Simulation summary

CaS$_2$ (I4/mcm) by DFT-LDA (remark: without LO-TO splitting) → highest-frequency Γ mode without LO–TO splitting 482 cm⁻¹
BaAu$_2$Ga$_2$ (I4/mmm), +0.75% uniaxial deformation along [001] by DFT (r2SCAN) (remark: without LO-TO splitting) → highest-frequency Γ mode without LO–TO splitting 162 cm⁻¹
CsRb2InBr4 (P2/m), +2.4% uniaxial strain along [010] by DFT (PBEsol) (remark: without LO-TO splitting) → highest-frequency Γ mode without LO–TO splitting 101 cm⁻¹
K$_3$Sc$_2$AlSb$_3$H$_3$ (R3), cell parameters taken from Rb$_3$Sc$_2$AlSb$_3$H$_3$ by DFT (PBEsol) (remark: without LO-TO splitting) → highest-frequency Γ mode without LO–TO splitting 1525 cm⁻¹
Ta$_2$V$_2$GeSi (P4mm) by hybrid DFT (HSE06) (remark: without LO-TO splitting) → highest-frequency Γ mode without LO–TO splitting 433 cm⁻¹
CdZn3SeTe3 (R3m) by BEEF-vdW (remark: without LO-TO splitting) → highest-frequency Γ mode without LO–TO splitting 204 cm⁻¹
AgInTe$_2$ (P$\bar{4}$m2) by DFT (r2SCAN) (remark: without LO-TO splitting) → highest-frequency Γ mode without LO–TO splitting 173 cm⁻¹ [expt.: AgInTe2 (I-42d): highest zone-centre phonon 168 cm⁻¹ (far-infrared reflectivity)]
MgPd$_2$Zn$_3$ (P6/mmm) by DFT (r2SCAN) (remark: without LO-TO splitting) → highest-frequency Γ mode without LO–TO splitting 285 cm⁻¹
ZnSnAsSb (I2$_1$2$_1$2$_1$) by DFT (PBEsol) (remark: without LO-TO splitting) → highest-frequency Γ mode without LO–TO splitting 219 cm⁻¹
Ge$_2$P$_2$Te$_5$ (P$\bar{3}$m1) by r²SCAN+rVV10 (remark: without LO-TO splitting) → highest-frequency Γ mode without LO–TO splitting 272 cm⁻¹
Zr$_6$ScGa$_2$N$_3$ (C2/m) by DFT (r2SCAN) (remark: without LO-TO splitting) → highest-frequency Γ mode without LO–TO splitting 520 cm⁻¹
LaAlSe2 (P21) by DFT (r2SCAN) (remark: without LO-TO splitting) → highest-frequency Γ mode without LO–TO splitting 322 cm⁻¹
K$_3$InI$_4$ (I4/mmm), +3% uniaxial deformation along [100] by DFT (r2SCAN) (remark: without LO-TO splitting) → highest-frequency Γ mode without LO–TO splitting 112 cm⁻¹
MgCd$_2$HgTe$_4$ (Pm), pressure: 2 GPa by DFT (PBEsol) (remark: without LO-TO splitting) → highest-frequency Γ mode without LO–TO splitting 267 cm⁻¹
rock-salt BaO (Fm-3m), -0.5% biaxial strain in the (110) plane by DFT (r2SCAN) (remark: without LO-TO splitting) → highest-frequency Γ mode without LO–TO splitting 117 cm⁻¹ [expt.: unstrained BaO (Fm-3m): highest zone-centre phonon 146 cm⁻¹ (infrared TO mode)]
Ga$_2$AlAsSb$_2$ (I$\bar{4}$m2), -3% uniaxial deformation along [110], cell otherwise fixed by DFT (r2SCAN) (remark: without LO-TO splitting) → highest-frequency Γ mode without LO–TO splitting 289 cm⁻¹